Simulation summary

TiVS4 (space group P-3m1, No. 164) (using the HfVS4 cell parameters) was studied in PBE+D3(BJ), where its mean nearest-neighbour (NN) spacing equals 2.415 Å and its average distance from the Ti site to its 6 nearest neighbors equals 2.430 Å.
ordered Ba0.5Sr0.5RuO3 (space group Imm2, No. 44) (+3% axial strain in the [010] direction) was studied in GGA-PBEsol, where its lattice parameter along the a axis equals 5.528 Å, its cell parameter along the b axis equals 8.111 Å, its unit-cell parameter c equals 5.562 Å, its density equals 6.965 g/cm^3, its mean nearest-neighbour (NN) spacing equals 2.102 Å and its shortest O–neighbor distance in the first coordination shell equals 1.967 Å.
Within GFN1-xTB (tight binding), Co3Ni2Si10 (space group Immm, No. 71) (+3% (001) biaxial strain) is found to have a strain energy E_s of 11.72 meV per atom and an average in-plane stress (tensile positive) of 3.893 GPa.
Within GGA-PBE, ordered Si0.5Sn0.5 (space group C2/c, No. 15) (+1% (001) biaxial strain) is found to have a volume per atom of 27.7 Å^3/atom.
Within PBE+U, La2PbZrO6 (space group R-3, No. 148) is found to have a computed smallest valence-to-conduction band gap at the same k-point of 2.764 eV.
GeHf2N4 (space group Pm, No. 6) was studied in GGA-PBE, where its volume per atom equals 15.4 Å^3/atom.
Mn3CoNi2P3 (space group Amm2) was studied in PET-OMat-S (machine-learned potential) (remark: without LO-TO splitting), where its maximum zone-center phonon frequency (no LO-TO splitting) equals 402 cm⁻¹.
Within PBE+U, BaLu2MnF10 (space group I4/mmm, No. 139) is found to have a magnetization M of 0.36 μB per atom.
Within DFT-LDA, a nanosheet of Bi2S3 (remark: without LO-TO splitting) is found to have a maximum zone-center phonon frequency (no LO-TO splitting) of 268 cm⁻¹.
Within GGA-PBE, GeSi7 (space group R3) (+1.6% biaxial strain in the (0001) plane) (remark: doubtful) is found to have a mean density of states in a window of roughly ±0.2 eV centred on E_F of 0.094 states/eV per atom.
Within SevenNet-l3i5+D3(BJ) (machine-learned potential), zinc-blende AlP (+1.2% (110) biaxial strain) is found to have a volume per atom of 20.5 Å^3/atom.
double perovskite Sr2TiMoO6 (space group Fm-3m, No. 225) (using the Sr2MnMoO6 cell parameters) was studied in r²SCAN, where its mean nearest-neighbour (NN) spacing equals 2.146 Å and its average distance from the Ti site to its 6 nearest neighbors equals 1.981 Å.
CdZnO2 (space group R3m) was studied in GGA-PBEsol, where its density equals 6.257 g/cm^3, its mean nearest-neighbour (NN) spacing equals 2.040 Å, its lattice parameter along the a axis equals 3.365 Å, its unit-cell parameter c equals 34.06 Å and its average distance from the Cd site to its 4 nearest neighbors equals 2.169 Å.
Within GGA-PBEsol, SrPbTi2O6 (space group P4/mmm, No. 123) (+1.5% (001) biaxial strain) is found to have a computed band gap of 1.86 eV. As measured, Pb0.5Sr0.5TiO3 (alloy) has an optical gap of 3.55 eV (film).
Within PET-OMAD-S (machine-learned potential), CuGaAl (space group Pmmm, No. 47) is found to have a softest optical mode frequency at q = 0 (negative if unstable) of 64.56 cm⁻¹.
Within r²SCAN, Mg3Sb2 (space group P-3m1, No. 164) is found to have a bulk modulus B_0 of 46 GPa. Measurements on it find a bulk modulus of 36.4 GPa (resonant ultrasound spectroscopy).
TaNbN2 (space group P-6) (+2.25% shear strain between [11-20] and [1-100]) was studied in r2SCAN+SOC, where its mean density of states in a window of roughly ±0.4 eV centred on E_F equals 0.114 states/eV per atom.
Within CHGNet 0.3.0 (machine-learned potential), B2 ScRu (space group Pm-3m, No. 221) is found to have a bulk modulus B_0 of 175 GPa.
beta-quartz GeO2 (under 8 GPa) was studied in optB88-vdW (remark: doubtful), where its harmonic average of the effective mass of holes over crystal directions equals 2.398 mₑ.
TaC (space group P63/mmc, No. 194) (NiAs-type input structure) was studied in GGA-PBE, where its volume per atom equals 11.8 Å^3/atom. In experiments on TaC (Fm-3m), the volume is 11.04 Å³/atom (diffraction).
Within GGA-PBE, Mn (space group Im-3m, No. 229) (remark: not the ground state; doubtful) is found to have a G_Hill of 57.56 GPa and an aggregate Young's modulus Y (VRH) of 160.2 GPa. When Mn (complex cubic, I-43m) is measured, the Young's modulus is 191 GPa (polycrystal). When Mn (α, cubic, I-43m) is measured, the shear modulus is 78 GPa.
Within SevenNet-0 (machine-learned potential), TiNbGeSi3 (space group C2) (+0.5% uniaxial strain along [100]) is found to have a volume per atom of 15.0 Å^3/atom.
Within DFT-LDA, Ge2SiN4 (space group P21/m, No. 11) (+1% (001) biaxial strain) is found to have a volume per atom of 11.6 Å^3/atom.
Within GGA-PBE, Sc5In2N7 (space group I4/mmm) (-1% biaxial strain in the (110) plane) (remark: doubtful: the gap is so narrow that the bands may be inverted) is found to have a harmonic average of the effective mass of holes over crystal directions of 0.387 mₑ.
monoclinic CoSb2 (-1.2% axial strain in the [100] direction) was studied in SevenNet-0 (machine-learned potential), where its volume per atom equals 20.4 Å^3/atom.
DyAuSn (space group P63mc) was studied in GGA-PBEsol, where its density equals 11.53 g/cm^3, its mean nearest-neighbour (NN) spacing equals 2.850 Å, its lattice parameter along the a axis equals 4.643 Å, its unit-cell parameter c equals 7.376 Å and its average distance from the Dy site to its 14 nearest neighbors equals 3.328 Å.
Within GGA-PBE, ordered Cd0.5Zn0.5Te (space group P3m1, No. 156) (+0.5% (0001) biaxial strain) (remark: without LO-TO splitting) is found to have a maximum zone-center phonon frequency (no LO-TO splitting) of 164 cm⁻¹.
ordered Ga0.5Al0.5N (space group P3m1, No. 156) was studied in GGA-PBE, where its volume per atom equals 11.2 Å^3/atom.
B2NP (space group R3m, No. 160) (+3% (0001) biaxial strain) was studied in DFT-LDA, where its strain energy E_s equals 23.82 meV per atom and its average in-plane stress (tensile positive) equals 14.73 GPa.
HfNb3Se8 (space group Cmmm, No. 65) was studied in MACE-MPA-0 (machine-learned potential), where its softest optical mode frequency at q = 0 (negative if unstable) equals 11.66 cm⁻¹.
ZrO2 (space group C2/m) was studied in r²SCAN, where its conduction-band effective mass equals 2.28 mₑ.
NaCuO (space group I4/mmm, No. 139) (-3% (100) biaxial strain) was studied in GGA-PBE, where its conduction-band effective mass equals 0.62 mₑ.